Within PET-MAD-S 1.6 (machine-learned potential), monoclinic Na$_2$LiSb$_3$S$_6$ [P2/m] is found to have a formation energy of -0.71 eV atom⁻¹.

NiZnGa2 [P-3m1] (at 6 GPa) was studied in DFT-PBEsol, where its ΔV/V equals -5.673 %.

As measured, Mn3SnC (Pm-3m) has a band gap of 0 eV (a metal, no gap). tetragonal Mn$_3$SnC [P-4m2] was studied in LAK, where its calculated energy band gap equals 0.00 eV.

Within DFT-PBE, rhombohedral Al2GaInSe6 [R3, No. 146] is found to have a formation energy of -0.60 eV atom⁻¹.

Within DFT (LDA), rhombohedral Bi$_3$SbTe$_6$ [R3m] (biaxially strained by +2% in the (0001) plane) (remark: doubtful: the gap is so narrow that the bands may be crossed or inverted) is found to have a calculated smallest direct gap of 0.052 eV.

Within DFT-r2SCAN, tetragonal CaCu$_2$O$_4$ [I4$_1$/a] is found to have a calculated smallest direct gap of 0.943 eV.

Within DFT-PBE, a sheet of MoReS4 (-0.8% biaxial strain in its plane) is found to have an average nearest-neighbour interatomic distance of 2.394 angstrom, a vertical distance between the top and bottom atoms of 3.304 angstrom, a shortest S–neighbor distance in the first coordination shell of 2.378 angstrom and a longest center-to-vertex distance in the S coordination polyhedron of 2.460 angstrom.

Within PBE0@PBE, WN2 [P63/mmc] is found to have a calculated smallest direct gap of 2.850 eV.

orthorhombic Hf$_3$ZrCN$_3$ [Amm2] was studied in PET-OMAD-S (machine-learned potential), where its formation energy equals -1.77 eV atom⁻¹.

trigonal GaAl$_2$PAs$_2$ [P3m1] (biaxially strained by -3.6% in the (0001) plane) was studied in PET-MAD-S 1.6 (machine-learned potential), where its strain energy equals 31.40 meV atom⁻¹ and its average in-plane stress (σ$_{xx}$ + σ$_{yy}$)/2 (tensile > 0) equals -6.717 GPa.

WO3 [P4/nmm] was studied in DFT-PBEsol (remark: doubtful: it includes the strain energy of another functional's geometry), where its total energy with respect to the P-421m structure equals 5.72 meV atom⁻¹.

orthorhombic SrNbO$_3$ [Cmcm] was studied in MACE-MPA-0 (machine-learned potential), where its total energy with respect to the Pm-3m structure equals 119.7 meV atom⁻¹.

Measurements on unstrained NiO (NaCl type, rhombohedrally distorted, R-3m) find a = 4.18 Å. Measurements on unstrained NiO (trigonal, R-3m) find a density of 6.79 g/cm³ (296 K, X-ray density). Within DFT-PBEsol, rhombohedral nickel oxide (NiO) [R-3m] (biaxially strained by +2% in the (11-20) plane) is found to have a lattice parameter a of 2.952 angstrom, a unit-cell parameter c of 7.232 angstrom, a ρ of 6.963 g/cc, an average nearest-neighbour interatomic distance of 2.059 angstrom, a shortest Ni–neighbor distance in the first coordination shell of 2.059 angstrom and a longest center-to-vertex distance in the Ni coordination polyhedron of 2.101 angstrom.

A two-dimensional structure of boron nitride (BN) (biaxial in-plane strain ε = +0.8%) was studied in DFT-PBEsol, where its average nearest-neighbour interatomic distance equals 1.457 angstrom, its vertical distance between the top and bottom atoms equals 0.000 angstrom, its shortest N–neighbor distance in the first coordination shell equals 1.457 angstrom and its longest center-to-vertex distance in the N coordination polyhedron equals 1.457 angstrom.

Within PBE+U, tetragonal cobalt metaphosphate (CoP$_2$O$_6$) [P4$_2$/mnm] is found to have an average electron effective mass of 0.44 mₑ.

A two-dimensional structure of gallium telluride (GaTe) (uniaxially strained by +1.5% along a shortest lattice vector, transverse dimensions unchanged) was studied in DFT-PBEsol, where its strain energy equals 1.309 meV atom⁻¹ and its σ$_{2D}$ (uniaxial, tensile positive) equals 0.886 N/m.

Within DFT (LDA), rhombohedral Ga$_2$PBr [R3m] is found to have an average electron effective mass of 0.36 mₑ.

Within rev-vdW-DF2, hexagonal TaWSe$_2$Te$_2$ [P-6m2] is found to have a lattice parameter a of 3.487 angstrom, a unit-cell parameter c of 13.48 angstrom, a ρ of 9.101 g/cc and an average nearest-neighbour interatomic distance of 2.673 angstrom.

Within PET-OMAD-S (machine-learned potential), rhombohedral Ga$_3$Al$_2$Sb$_4$As [R3m] is found to have a V/N of 27.6 Å^3/atom.

Within DFT-PBE, hexagonal TiNbVN$_3$ [P-6m2] (P-6m2 ordered phase, 14% dissimilar pairs) is found to have a DOS near E$_F$ (about ±0.4 eV) of 0.465 states/eV per atom and an energy difference ΔE with respect to the P3m1 ordered configuration of 1.388 meV atom⁻¹.

Within HSE06@PBE, monoclinic Mg$_2$SnGeO$_6$ [Cm] is found to have a calculated energy band gap of 2.02 eV.

Within DFT-PBEsol, BaAlGe [P-6m2] (remark: without LO-TO splitting) is found to have a top zone-centre optical mode of 342 cm-1.

Within PET-OMAD-S (machine-learned potential), tetragonal Ga$_3$As$_2$Bi [I-4m2] is found to have a bulk modulus of 55 GPa.

Within DFT-PBEsol, trigonal B$_3$AlN$_2$P$_2$ [P3m1] is found to have a formation energy of -0.51 eV atom⁻¹.